## rhombohedral MoWB<sub>4</sub> in R-3m
PET-OMAD-S (machine-learned potential) results
V/N: 9.0 Å3/atom

## trigonal Zn<sub>2</sub>SSe in P3m1, (0001) in-plane biaxial strain of -1%
Stillinger-Weber (force field) results
V/N: 21.1 Å3/atom

## Sr3HfSn2O9 in P4/mmm
SevenNet-0 (machine-learned potential) results
V/N: 14.0 Å3/atom

## Pt2Mo-type Ni<sub>2</sub>V in Immm
PBEsol results
V/N: 11.0 Å3/atom
measured: volume 11.57 Å³/atom (diffraction)

## trigonal MoTaN<sub>2</sub> in P-3m1
PET-OMAD-S (machine-learned potential) results
V/N: 10.2 Å3/atom

## BaSrSi4 in P-3m1
PBEsol results
V/N: 23.6 Å3/atom

## YCo4Al8 in I4/mmm
PBEsol results
V/N: 14.0 Å3/atom

## tetragonal TiZrHf<sub>2</sub>O<sub>8</sub> in P-4m2, 1.5 GPa
PBE results
V/N: 11.0 Å3/atom

## hexagonal MgFBr in P6<sub>3</sub>/mmc
optB88-vdW results
V/N: 24.1 Å3/atom

## Cu2PbO2 in C2/c, -2.25% biaxial strain in the (001) plane
PBE results
V/N: 15.3 Å3/atom
measured: unstrained Cu2PbO2 (C2/c): volume 15.08 Å³/atom (diffraction)

## B2 lithium chloride
optB86b-vdW results
V/N: 17.1 Å3/atom
measured: LiCl (Fm-3m): volume 17.00 Å³/atom (diffraction)

## rhombohedral TiSc<sub>2</sub>PbO<sub>6</sub> in R32, 9 GPa
rVV10 results
V/N: 12.2 Å3/atom